* Cs2OsO4Cl2 (C2, #5): DFT-HSE06 calculated E_gap 1.73 eV
* BPS4 (P-4n2): r2SCANh calculated minimum direct band gap 3.24 eV, density ρ 2.34 g/cc, energy relative to competing phases 34 meV atom⁻¹; vs measured: BPS4 (alloy, Ibam): band gap 3.3 eV (UV-vis-NIR spectroscopy); BPS4 (α, orthorhombic, I222): density 1.98 g/cm³ (experimental, not X-ray)
* MoO3 (molybdenum trioxide) (Ima2, #46): DFT-r2SCAN ε_elec from r2SCAN 7.16; vs measured: MoO3 (Pnma): electronic permittivity 5.31
* NdTa3S6 (R32, #155): DFT-PBE (remark: 4f levels left out) calculated minimum direct band gap 1.05 eV